First-principles data

NbPtS4 [C2/m] (at 1 GPa) was studied in PBE+D3(BJ), where its lattice constant a equals 12.23 Å, its lattice constant b equals 3.468 Å, its lattice constant c equals 5.933 Å, its density equals 6.268 g/cm³ and its mean distance to the nearest neighbour equals 2.422 Å.
MoTiN2 [#123] (under 2.5 GPa) was studied in DFT (PBEsol), where its density of states within about 0.2 eV of the Fermi level equals 0.565 states/eV per atom.
Within PBE+U, La2FeVO6 [#123] is found to have a net magnetic moment of 0.67 μB per atom.
MoSnS4 [#65] was studied in SevenNet-0 (machine-learned potential) (remark: doubtful: it relaxed to a cell whose proportions differ from the given one's by over 8%), where its volume equals 22.3 Å³ per atom.
Within DFT (PBE), γ′-Fe4C (FM) is found to have a net magnetic moment of 1.62 μB per atom.
PtCoNiSi6 [#107] (under 6 GPa) was studied in DFT (PBEsol), where its lattice constant a equals 3.767 Å, its lattice constant c equals 16.81 Å, its density equals 6.700 g/cm³, its mean distance to the nearest neighbour equals 2.306 Å and its mean distance from the Pt site to its 8 nearest neighbours equals 2.456 Å.
Al4P2AsSb [#25] (+2% axial strain in the [010] direction) was studied in SevenNet-l3i5 (machine-learned potential), where its lowest optical phonon at the zone centre (negative if imaginary) equals 77.45 cm⁻¹.
Measurements on S (amorphous, glassy) find a Poisson's ratio of 0.379 (273 K). Measurements on S (orthorhombic, Fddd) find a Debye temperature of 165 K (0 to 10 K, calorimetric). Within DFT (PBE), sulfur [#152] (remark: doubtful: it relaxed to a cell whose proportions differ from the given one's by over 8%) is found to have an elastic constant C33 of 106.1 GPa, an elastic constant C44 of 5.15 GPa, a Poisson's ratio (Hill average) of 0.252, a longitudinal speed of sound in a polycrystal of 3.159 km/s, a transverse speed of sound in a polycrystal of 1.819 km/s and an elastic Debye temperature of 197.4 K.
alpha-quartz silica [#154] (+1.2% axial strain in the [0001] direction) was studied in non-SCC DFTB (tight binding), where its energy relative to the unstrained cell equals 0.391 meV/atom and its uniaxial stress, positive in tension equals 0.829 GPa.
InGaAlP3 [#156] (+2.25% equibiaxial strain in (11-20)) was studied in DFT (PBEsol), where its mean electron effective mass equals 0.10 electron masses.
Within PET-OMat-S (machine-learned potential), PtCo7Ge7Si [#8] (-3% equibiaxial strain in (010)) is found to have a volume of 13.4 Å³ per atom.
When ZnF2 (P42/mnm) is measured, the volume is 11.56 Å³/atom (293 K, diffraction). Within revPBE, zinc fluoride [#60] is found to have a volume of 12.4 Å³ per atom.
A sheet of MoSSe was studied in WC, where its electron affinity equals 4.00 eV.
Within DFT (r2SCAN), MoVC [#156] is found to have a formation energy of -0.39 eV per atom.
Within RPBE, ordered Ge0.25Si0.75O2 [#5] (-1% equibiaxial strain in (001)) is found to have a calculated smallest direct gap of 4.853 eV.
A sheet of MoTaS4 was studied in DFT (PBEsol), where its work function equals 5.98 eV.
Cu2AuSn [#225] (same cell size and shape as Cu2NiSn) was studied in DFT (LDA), where its density of states within about 0.2 eV of the Fermi level equals 0.204 states/eV per atom and its mean Fermi velocity equals 12.81 10⁵ m/s.
ordered GaTe0.5Se0.5 [#8] (sheared by +1.5% between the [100] and [010] axes) was studied in PBE+D3(BJ), where its mean distance to the nearest neighbour equals 2.532 Å, its shortest distance from Te to its first shell of neighbours equals 2.673 Å and its longest distance from Te to its first shell of neighbours equals 2.714 Å.
Within DFT (PBE), ZrPdSi2 [#123] (remark: without LO-TO splitting) is found to have a highest zone-center phonon frequency of 320 cm⁻¹.
Within MACE-MPA-0 (machine-learned potential), Zr3Si3N8 [#44] is found to have a shear modulus (Hill average) of 60.44 GPa, a Young's modulus (Hill average) of 158.4 GPa, a Poisson's ratio (Hill average) of 0.310, a longitudinal speed of sound in a polycrystal of 6.898 km/s, a transverse speed of sound in a polycrystal of 3.618 km/s and an elastic Debye temperature of 525.1 K.
PdRu3SiGe3 [#6] was studied in DFT (PBE), where its density of states within about 0.2 eV of the Fermi level equals 0.460 states/eV per atom.
zirconium germanate [#119] was studied in DFT (PBE), where its calculated band gap equals 2.82 eV.
Within DFT (PBEsol), ZnGaAlO4 [#74] (+1.2% equibiaxial strain in (001)) is found to have an energy relative to the unstrained cell of 2.061 meV/atom and a mean in-plane stress, positive in tension of 2.932 GPa.
Within SevenNet-l3i5 (machine-learned potential), NaCrN2 [I-42d] (+1.6% biaxial strain in the (001) plane, other dimensions held) is found to have an energy relative to the unstrained cell of 2.852 meV/atom and a mean in-plane stress, positive in tension of 1.984 GPa.